Simulation summary

With r2SCAN+rVV10, we obtain for CsSbO₂ [C2/c, No. 15] a net magnetic moment μ of 0.00 μ_B/atom.

With HSE06, we obtain for Cs₂NaTaS₄ [Fddd, No. 70] a formation enthalpy of -1.37 eV atom⁻¹.

Calculations on Li₉Cr₂N₇ [R3, No. 146] with r2SCAN yield a theoretical density of 2.49 g/cm³ and a cohesive energy of 3.76 eV atom⁻¹.

Calculations on CoCdH₃ [Pm-3m, No. 221] with r2SCAN yield a formation enthalpy of 0.17 eV atom⁻¹.

Calculations on ReFe₂Be₂₀ [Fd-3m, No. 227] with r2SCAN yield a rigidity modulus of 138 GPa and an E-modulus of 319 GPa.

Calculations on antimony sulfide iodide (SbSI) [R3, No. 146] with r2SCAN yield a calculated energy band gap of 1.85 eV. In the lab, SbSI (paraelectric orthorhombic Pnma) shows a band gap of 1.89 eV (single crystal, 300 K, optical absorption spectroscopy).

With HSE06, we obtain for Ba₃La₂Sb₂Se₃ [R3m, No. 160] a mean atomic volume of 36.1 Å3/atom.

Calculations on HfIrSi [P-62m] (compare: structure) with RPBE against the same structure yield a RPBE energy relative to the lower-energy structure reported for its trial of 32 meV per atom.

With r2SCAN, we obtain for KMgP [P4/nmm, No. 129] a mean atomic volume of 24.9 Å3/atom.

Calculations on CsPdF4 [Imma] with r2SCAN yield a mean atomic volume of 17.5 Å3/atom.

With LDA, we obtain for Th₃Fe [Cmcm, No. 63] a theoretical density of 12.84 g/cm³ and an electronic density of states at the Fermi level N(EF) of 1.12 per eV per atom.

With r2SCAN, we obtain for La2AgIn3 [P3m1] a formation enthalpy of -0.63 eV atom⁻¹.

With PBE, we obtain for MgZr₂H₆ [P-3m1, No. 164] a net magnetic moment μ of 0.00 μ_B/atom.

Calculations on YZrSn [Pnma, No. 62] with r2SCAN yield a maximum on-site magnetic moment of 0.72 μB, a net magnetization of 0.24 T, an absolute spin polarisation at the Fermi level of 10 % and an energy gain of the FM state over the most stable alternative spin configuration of 32 meV per magnetic atom.

With HSE06, we obtain for MgH(BH₄) [P2₁, No. 4] a calculated energy band gap of 5.25 eV.

With r2SCAN, we obtain for LaMg₂H₇ [P4₁2₁2, No. 92] a theoretical density of 3.38 g/cm³ and a cohesive energy of 2.80 eV atom⁻¹. In the lab, it shows a density of 3.349 g/cm³.

With r2SCAN+rVV10, we obtain for Cs₂CeI₆ [Fm-3m, No. 225] a formation enthalpy of -1.58 eV atom⁻¹.

With r2SCAN, we obtain for LaAg₃F₁₂ [R-3, No. 148] a reaction energy for F₂ evolution of 1.06 eV per molecule and a first-step weight loss due to F₂ release of 2.8 %.

Calculations on K2MoCl6 [I4/mmm] with r2SCAN+U yield a formation enthalpy of -1.66 eV atom⁻¹. In the lab, K2MoCl6 (Fm-3m) shows a formation enthalpy of -1475 kJ/mol (single crystal, 298 K).

Calculations on YRu₃B₂ [P6/mmm, No. 191] (NSP calculation) with r2SCAN yield a mean atomic volume of 13.1 Å3/atom. Measurements on YRu3B2 (P6/mmm) find a volume of 13.13 Å³/atom (diffraction).

With r2SCAN, we obtain for Ag₂Zr₂F₁₁ [Cmmm, No. 65] a calculated energy band gap of 0.37 eV.

Calculations on Li₃LaFeN₃ [R-3, No. 148] with r2SCAN+rVV10 yield a theoretical density of 4.61 g/cm³, a ΔE vs. competing phases of 65 meV per atom and a cohesive energy of 4.32 eV atom⁻¹.

Calculations on Sr₄CaPtCd₂ [Fmmm, No. 69] with r2SCAN yield a net magnetic moment μ of 0.01 μ_B/atom.

With r2SCAN+rVV10, we obtain for BaCd₂P₂ [I4/mmm, No. 139] a mean atomic volume of 24.5 Å3/atom.

With r2SCAN+rVV10, we obtain for RbTiBr3 [Cmcm] a calculated energy band gap of 0.77 eV.

With r2SCAN+U, we obtain for MnCrVO₆ [P-1, No. 2] (element: Li) a mean potential for lithium intercalation of 3.76 V and a specific capacity Q at full Li insertion of 52 mAh/g.

With r2SCAN, we obtain for Ni₈Pd₄Te₅ [I4/m, No. 87] a mean atomic volume of 15.6 Å3/atom.

Calculations on CsLa₂I₅ [I4/mcm, No. 140] (compare: mixture) with LDA yield a V0 (LDA) of 36.15 Å3/atom and a LDA formation energy of -1.459 eV atom⁻¹.

Calculations on AsCl5 [Cmm2] with r2SCAN+D4 yield a calculated minimum direct energy gap of 1.87 eV.

With PBE, we obtain for Tm₂Ir₅B₂ [R-3m, No. 166] a mean atomic volume of 15.0 Å3/atom.

With HSE06, we obtain for Bi(OH)F₂ [P2₁2₁2₁, No. 19] a calculated energy band gap of 5.30 eV.

Calculations on cubic potassium hexabromorhenate(IV) with HSE06+D3 yield a formation enthalpy of -1.15 eV atom⁻¹. As measured, K2ReBr6 (Fm-3m) has a formation enthalpy of -1036 kJ/mol, or -1.193 eV/atom (single crystal, 298 K).